DFT (PBEsol) predicts that Ni$_{2}$B [I4/mcm] (uniaxial strain ε = +1.2% along [001]) (remark: without LO-TO splitting) has a highest phonon wavenumber at q = 0 (without LO–TO splitting) of 500 cm⁻¹. DFT-LDA gives MgPd$_{2}$As [Fm-3m] (remark: without LO-TO splitting) a highest phonon wavenumber at q = 0 (without LO–TO splitting) of 265 cm⁻¹. r2SCAN meta-GGA predicts that ZnTe [P6$_{3}$mc] (at 2 gigapascals) (remark: without LO-TO splitting) has a highest phonon wavenumber at q = 0 (without LO–TO splitting) of 210 cm⁻¹. In the lab, ZnTe (F-43m) at ambient pressure shows a highest zone-centre phonon of 176.8 cm⁻¹ (inelastic neutron scattering at room temperature). HISS gives B4P2NSb [P-4m2] (remark: without LO-TO splitting) a highest phonon wavenumber at q = 0 (without LO–TO splitting) of 907 cm⁻¹. r2SCAN meta-GGA predicts that Tl$_{3}$TaSe$_{4}$ [I-43m] (remark: without LO-TO splitting) has a highest phonon wavenumber at q = 0 (without LO–TO splitting) of 273 cm⁻¹. DFT (PBEsol) gives NaMg$_{2}$AlS$_{4}$ [I-42m] (biaxially strained by -2.4% in the (100) plane) (remark: without LO-TO splitting) a highest phonon wavenumber at q = 0 (without LO–TO splitting) of 452 cm⁻¹. CHGNet 0.3.0 (machine-learned potential) predicts that Zn3V2O8 [P-1] (remark: without LO-TO splitting) has a highest phonon wavenumber at q = 0 (without LO–TO splitting) of 835 cm⁻¹. PET-OMat-S (machine-learned potential) predicts that Ba$_{2}$Ag$_{2}$CoO$_{2}$Se$_{2}$ [I4/mmm] (remark: without LO-TO splitting) has a highest phonon wavenumber at q = 0 (without LO–TO splitting) of 351 cm⁻¹. r2SCAN meta-GGA gives Cu2CdGeTe4 [I-42m] (remark: without LO-TO splitting) a highest phonon wavenumber at q = 0 (without LO–TO splitting) of 223 cm⁻¹. SevenNet-0 (machine-learned potential) gives VNbMoP$_{3}$ [R3] (biaxially strained by -1.6% in the (0001) plane) (remark: without LO-TO splitting) a highest phonon wavenumber at q = 0 (without LO–TO splitting) of 330 cm⁻¹. PET-OMAD-S+D3(BJ) (machine-learned potential) predicts that In$_{3}$GaAl$_{2}$P$_{6}$ [P-4m2] (remark: without LO-TO splitting) has a highest phonon wavenumber at q = 0 (without LO–TO splitting) of 447 cm⁻¹. DFT (PBEsol) gives Ca$_{4}$AsTe$_{2}$Cl [I4/mmm] (remark: without LO-TO splitting) a highest phonon wavenumber at q = 0 (without LO–TO splitting) of 214 cm⁻¹. r2SCAN meta-GGA predicts that Sc$_{2}$AlGaN$_{4}$ [C2/m] (biaxially strained by -1.2% in the (001) plane) (remark: without LO-TO splitting) has a highest phonon wavenumber at q = 0 (without LO–TO splitting) of 695 cm⁻¹. DFT (PBEsol) gives In$_{4}$AlAsP$_{4}$ [R3m] (remark: without LO-TO splitting) a highest phonon wavenumber at q = 0 (without LO–TO splitting) of 428 cm⁻¹. DFT (PBEsol) gives InAl$_{2}$P$_{2}$As [I-4m2] (uniaxial strain ε = -3.6% along [110]) (remark: without LO-TO splitting) a highest phonon wavenumber at q = 0 (without LO–TO splitting) of 427 cm⁻¹. DFT (PBEsol) predicts that vacancy-ordered double perovskite Cs2PbCl6 [Fm-3m] (remark: without LO-TO splitting) has a highest phonon wavenumber at q = 0 (without LO–TO splitting) of 265 cm⁻¹. DFT (PBEsol) gives ScWO$_{4}$ [Cmmm] (remark: without LO-TO splitting) a highest phonon wavenumber at q = 0 (without LO–TO splitting) of 817 cm⁻¹. r2SCAN meta-GGA gives Pb$_{3}$CdSTe$_{3}$ [R3m] (remark: without LO-TO splitting) a highest phonon wavenumber at q = 0 (without LO–TO splitting) of 189 cm⁻¹. r2SCAN meta-GGA predicts that CdHg$_{2}$ZnTeS$_{3}$ [Amm2] (remark: without LO-TO splitting) has a highest phonon wavenumber at q = 0 (without LO–TO splitting) of 286 cm⁻¹. CAM-B3LYP predicts that LaFeF$_{6}$ [Fm-3m] (biaxially strained by -1.6% in the (110) plane) (remark: without LO-TO splitting) has a highest phonon wavenumber at q = 0 (without LO–TO splitting) of 636 cm⁻¹. DFT (PBEsol) predicts that KH [R3m] (remark: without LO-TO splitting) has a highest phonon wavenumber at q = 0 (without LO–TO splitting) of 786 cm⁻¹. DFT (PBEsol) predicts that AgZn$_{2}$I$_{5}$ [P1] (at 3 gigapascals) (remark: without LO-TO splitting) has a highest phonon wavenumber at q = 0 (without LO–TO splitting) of 208 cm⁻¹. r2SCAN meta-GGA predicts that ScAl$_{4}$N$_{5}$ [I-4m2] (uniaxial strain ε = -0.75% along [100]) (remark: without LO-TO splitting) has a highest phonon wavenumber at q = 0 (without LO–TO splitting) of 845 cm⁻¹. r2SCAN meta-GGA predicts that chalcopyrite AgAlTe$_{2}$ (uniaxial strain ε = -0.8% along [110]) (remark: without LO-TO splitting) has a highest phonon wavenumber at q = 0 (without LO–TO splitting) of 315 cm⁻¹.